r2SCAN run on CaYCo2N2 in P-4m2 finished: bulk modulus B0 = 128 GPa
r2SCAN run on orthorhombic MnP in Pnma finished: bulk modulus B0 = 106 GPa [measured: bulk modulus = 116 GPa (MnP-type orthorhombic, high-pressure diffraction)]
r2SCAN run on Al₂CrMoGe₂ in C2 finished: bulk modulus B0 = 139 GPa
PBEsol run on Be₁₂Ta₃Mg₂C₁₀ in P4/mmm finished: bulk modulus B0 = 197 GPa
r2SCAN+rVV10 run on Ga₅Cu₃P₂Se₆ in I4̄3m finished: bulk modulus B0 = 77 GPa
r2SCAN+rVV10 run on InGaSbSe in P-3m1 finished: bulk modulus B0 = 38 GPa
r2SCAN run on AlMn₂NbC₂ in P6₃/mmc finished: bulk modulus B0 = 183 GPa
r2SCAN run on TiPd₆CaSe₂S₆ in R3̄ finished: bulk modulus B0 = 95 GPa
r2SCAN run on yttrium orthoscandate in Pnma finished: bulk modulus B0 = 178 GPa
r2SCAN run on zirconium titanate in P2/c finished: bulk modulus B0 = 192 GPa [measured: ZrTiO4 (columbite-type (alpha-PbO2), disordered cations, Pbcn): bulk modulus = 144 GPa (ceramic, 300 K, high-pressure x-ray diffraction)]
r2SCAN+U+rVV10 run on Cu₄RbCsF₁₂ in C2 finished: bulk modulus B0 = 62 GPa
r2SCAN run on Zr2TaFe6 in P-3m1 finished: bulk modulus B0 = 153 GPa